[r2SCAN+D3(BJ)-ATM] In3Al3AsSb5 (space group Pmm2), Ga substituting for In (site 3 of 3), 1 in 6: computed largest energy gap near the Fermi level = 0.687 eV, computed energy of the lowest unoccupied state relative to the highest occupied state = 0.687 eV
[r2SCAN+D4] β-potassium bismuth sulfide: computed largest energy gap near the Fermi level = 1.801 eV, computed energy of the lowest unoccupied state relative to the highest occupied state = 1.801 eV [experiment: band gap 1.55 eV (powder, diffuse reflectance)]